HgGeS [No. 156] (-1.2% equibiaxial strain in (0001)) was studied in HSE06, where its calculated smallest direct gap equals 1.503 eV. Within CHGNet 0.3.0 (machine-learned potential), Mg3Zn2S3Se2 [No. 160] (at 2 GPa) is found to have a volume of 22.6 Å³ per atom. Cs2NaGaI4 [No. 10] was studied in PET-OMat-S (machine-learned potential), where its shear modulus (Hill average) equals 5.28 GPa, its Young's modulus (Hill average) equals 13.66 GPa, its Poisson's ratio (Hill average) equals 0.294, its longitudinal speed of sound in a polycrystal equals 2.176 km/s, its transverse speed of sound in a polycrystal equals 1.175 km/s and its elastic Debye temperature equals 108.2 K. chalcopyrite GaAlAs2 was studied in r²SCAN (remark: without LO-TO splitting), where its highest zone-center phonon equals 367 cm⁻¹. Within GGA-PBEsol, Ag3AuS2 [No. 155] is found to have a volume of 22.7 Å³ per atom. In experiments on Ag3AuS2 (P4132), the volume is 19.13 Å³/atom (diffraction). Mg3RhCd2 [No. 123] (same cell size and shape as Mg3RhAg2) was studied in GGA-PBEsol, where its density of states within about 0.2 eV of the Fermi level equals 0.305 states/eV per atom. Sc2Zr2Ag [No. 139] was studied in MACE-MPA-0 (machine-learned potential), where its volume equals 22.2 Å³ per atom. Sr2MnO3 [C2/m] was studied in HSE06, where its magnetic moment equals 0.57 μB per atom. LiYSe2 [No. 141] (same cell size and shape as LiYS2) was studied in HSE06, where its lowest optical phonon at the zone centre (negative if imaginary) equals 81.05 cm⁻¹. Within PET-OMAD-S (machine-learned potential), Mg4SSe3 [Pm-3m] (+1.6% uniaxial strain along [110], other dimensions held) is found to have an energy relative to the unstrained cell of 1.874 meV/atom and a uniaxial stress, positive in tension of 1.907 GPa. Within r2SCAN+SOC, Na4BaSr3As4 [No. 215] is found to have an electron effective mass of 0.21 electron masses. WSi2C3 [No. 44] ([001] axis strained by +1.5%, remaining dimensions unchanged) was studied in GGA-PBEsol, where its lowest optical phonon at the zone centre (negative if imaginary) equals 169.4 cm⁻¹. Within GGA-PBEsol, PbCd2Se3 [No. 156] is found to have a formation energy of -0.45 eV per atom. Within r²SCAN, ScInN2 [No. 141] is found to have a formation energy of -1.04 eV per atom. Al3PAsSb [No. 20] was studied in PET-OMat-S+D3(BJ) (machine-learned potential), where its elastic Debye temperature equals 371.1 K. Within PET-OMAD-S (machine-learned potential), ScPtP [P-6m2] is found to have a shear modulus (Hill average) of 48.85 GPa, a Young's modulus (Hill average) of 129.9 GPa, an elastic constant C11 of 287.0 GPa, an elastic constant C12 of 191.7 GPa, an elastic constant C13 of 89.51 GPa and an elastic constant C33 of 97.53 GPa. Within LDA, Ca2Si [Fm-3m] is found to have a volume of 28.8 Å³ per atom. full-Heusler VRu2Si was studied in HSE06 (remark: not the ground state), where its volume equals 12.7 Å³ per atom. PbHfO3 [No. 148] was studied in GGA-PBEsol, where its formation energy equals -2.53 eV per atom. Within WC, CaBeSbH [No. 156] (remark: doubtful: it includes the strain energy of another functional's geometry) is found to have a formation energy of -0.60 eV per atom. Mg4ZnCd3Ga4 [No. 215] was studied in r²SCAN, where its density equals 5.060 g/cm³, its mean distance to the nearest neighbour equals 2.668 Å, its lattice constant a equals 6.346 Å and its mean distance from the Ga site to its 10 nearest neighbours equals 3.004 Å. Within GGA-PBEsol, PdCu2Ga [No. 123] is found to have a formation energy of -0.31 eV per atom. CsK2Cl3 [No. 164] was studied in r²SCAN, where its lattice constant a equals 4.587 Å, its lattice constant c equals 11.43 Å, its density equals 2.531 g/cm³ and its mean distance to the nearest neighbour equals 3.222 Å. Al3Ga [No. 221] was studied in PET-OMAD-S (machine-learned potential), where its bulk modulus equals 74 GPa.